{"compound": "cubic CoCu4In", "space_group": "F-43m, no. 216", "method": "r²SCAN", "remark": "not the ground state; doubtful", "energy of formation [eV per atom]": 0.14}
{"compound": "orthorhombic ZrRuNiZn", "space_group": "Pmmm, no. 47", "method": "HSE", "remark": "doubtful: it includes the strain energy of another functional's geometry", "energy of formation [eV per atom]": -0.48}
{"compound": "BaTiP2S8", "space_group": "P-3", "method": "GGA-PBEsol", "energy of formation [eV per atom]": -0.86}
{"compound": "tetragonal K3O4Cl", "space_group": "I4/mmm, no. 139", "method": "GGA-PBEsol", "energy of formation [eV per atom]": -1.09}
{"compound": "monoclinic Pb4Se3S", "space_group": "Cm, no. 8", "method": "r²SCAN", "energy of formation [eV per atom]": -0.50}
{"compound": "rhombohedral Ba2La4SO7", "space_group": "R3m, no. 160", "method": "PBEsol+D3", "remark": "doubtful: it includes the strain energy of another functional's geometry", "energy of formation [eV per atom]": -3.14}
{"compound": "tetragonal CoAuP", "space_group": "P4/nmm, no. 129", "method": "WC", "energy of formation [eV per atom]": -0.18}
{"compound": "cubic La2Zr2O7 (lanthanum zirconate)", "space_group": "Fd-3m, no. 227", "measured": "formation enthalpy -4102 kJ/mol (powder, 298 K, high-temperature oxide melt drop solution calorimetry)", "method": "optB88-vdW", "remark": "doubtful: it includes the strain energy of another functional's geometry", "energy of formation [eV per atom]": -3.68}
{"compound": "trigonal Ge4S3SeTe4", "space_group": "P3m1, no. 156", "method": "r2SCAN+rVV10", "energy of formation [eV per atom]": -0.03}
{"compound": "orthorhombic TaCo2B4", "space_group": "Immm, no. 71", "method": "GGA-PBEsol", "energy of formation [eV per atom]": -0.59}
{"compound": "rhombohedral CaGa2As2O7", "space_group": "R32, no. 155", "method": "r2SCAN+D3(BJ)-ATM", "remark": "doubtful: it includes the strain energy of another functional's geometry", "energy of formation [eV per atom]": -2.00}
{"compound": "monoclinic BaSrSn2S4", "space_group": "P2/m, no. 10", "method": "OFR2", "energy of formation [eV per atom]": -1.31}
{"compound": "rhombohedral Ga3Al2P2Bi3", "space_group": "R3m, no. 160", "method": "r²SCAN", "energy of formation [eV per atom]": -0.13}
{"compound": "BeHgMg2S4", "space_group": "R3m", "method": "MACE-MPA-0 (machine-learned potential)", "energy of formation [eV per atom]": -0.91}
{"compound": "PtRh2", "space_group": "I4/mmm", "method": "PET-MAD-S 1.6 (machine-learned potential)", "energy of formation [eV per atom]": -0.05}
{"compound": "monoclinic Si6CGe5", "space_group": "C2, no. 5", "method": "HSE", "energy of formation [eV per atom]": 0.11}